Computed values

monoclinic BaNdInO4 (barium neodymium indium oxide) [P21/c, monoclinic] / r2SCAN+rVV10 (remark: 4f moments left out) / magnetic moment 0.00 μ_B/atom
β-BBO / HSE / calculated bandgap 6.61 eV; vs measured: band gap = 6.2 eV (β, single crystal, 298 K, direct)
Rb2PbS2 [P21/c], (11-1) surface / r²SCAN / ionization potential 3.44 eV
Y2AuP [Cmcm] / r²SCAN / calculated density 7.12 g/cc / E_compound − E_competing phases 39 meV per atom / cohesive energy 5.14 eV per atom / density of states at the Fermi level 0.40 per eV per atom
rock-salt BaSe [Fm-3m] / the RPA on formation and cohesion (on r2SCAN's orbitals) / cohesive energy in the random-phase approximation 4.46 eV per atom / RPA-calculated E_form -2.38 eV per atom; vs measured: cohesive energy = 800 kJ/mol (heats of formation), formation enthalpy = -1.93 eV/atom (298.15 K)
CdZn4Se4S [Imm2] / r2SCAN+rVV10 / modulus of rigidity 27 GPa / Young's modulus (Y) 70.2 GPa
orthorhombic KY2CuS4 (potassium yttrium copper sulfide) [Cmcm, orthorhombic] / r²SCAN / modulus of rigidity 35 GPa / Young's modulus (Y) 87 GPa
orthorhombic Rb2LiPS4 [Fddd, orthorhombic] / r²SCAN / magnetic moment 0.00 μ_B/atom
tetragonal Cr2Rh3 intermetallic [I4/mmm, tetragonal] / PBEsol+DMFT at 600 K with a fixed double counting / spectral weight on magnetic ions normalised to the total at the poorer edge of the DMFT energy gap, assigned 0 if there is no gap or a broad band sets it 0.00 % / average long-lived magnetic moment of the Cr atoms from DMFT 1.30 Bohr magnetons
trigonal HfCu2P2 (hafnium copper phosphide) [P-3m1, trigonal] / r²SCAN / energy released in the reaction with solid sulfur 1.22 eV per S atom / first-step sulfur uptake by weight of starting material 17.4 %
BaLa2PtO5 [P4/mbm] / r²SCAN / volume per atom 15.8 Å³/atom; vs measured: volume = 15.73 Å³/atom (diffraction)
ramsdellite titanium dioxide(100) / r²SCAN / surface formation energy 0.65 J m⁻²; vs measured: TiO2 (rutile, P42/mnm): mean surface energy = 2.2 J/m² (anhydrous surface)